Computed values

Within SevenNet-0 (machine-learned potential), Mn3PO7 (space group R3m) is found to have a volume of 12.3 Å³ per atom.
KNaBeGeCl6 (space group R3) was studied in PBEsol, where its volume equals 27.1 Å³ per atom.
Ag₂CdGeSe₃Te (space group Cm) (+1% uniaxial strain along [100]) was studied in SOGGA, where its volume equals 26.7 Å³ per atom.
Within r²SCAN+D3(BJ), AuSnBi (space group R-3m) is found to have a volume of 26.8 Å³ per atom.
SnPt₂Se₆ (space group C2/m) (+1% uniaxial strain along [010]) was studied in rev-vdW-DF2, where its volume equals 23.6 Å³ per atom.
Within r2SCAN, Gd2S3-type Y2O3 (space group Pnma) (+1.6% biaxial strain in the (001) plane) is found to have a volume of 13.0 Å³ per atom. Experiment gives unstrained Y2O3 (Ia-3) a volume of 14.91 Å³/atom (diffraction).
Within MACE-MPA-0 (machine-learned potential), ScAuAg (space group I4mm) is found to have a volume of 18.9 Å³ per atom.
Within rVV10, HfMo₂Se₂Te₄ (space group P3m1) is found to have a volume of 26.9 Å³ per atom.
CaZrSiGeO₇ (space group P1) (-0.8% biaxial strain in the (001) plane) was studied in PBEsol, where its volume equals 12.8 Å³ per atom.
Within r²SCAN+rVV10, Ti₅Mo₄Al (space group P4/mmm) is found to have a volume of 15.7 Å³ per atom.
Within r²SCAN+SOC, Rh₂Zn₃Pt₃ (space group C222) is found to have a volume of 14.2 Å³ per atom.
SnPtS₄ (space group Pma2) was studied in HSE06, where its volume equals 21.9 Å³ per atom.
Al₃As₂Sb (space group Immm) was studied in r2SCAN, where its volume equals 20.0 Å³ per atom.
Within HSE06, Au5Ga3 (space group P4/mmm) is found to have a volume of 17.3 Å³ per atom.
Within PBEsol, YNbN₂ (space group P6₃/mmc) is found to have a volume of 11.9 Å³ per atom.
LiCu₂AgZrSe₄ (space group P-42m) was studied in PBEsol, where its volume equals 22.4 Å³ per atom.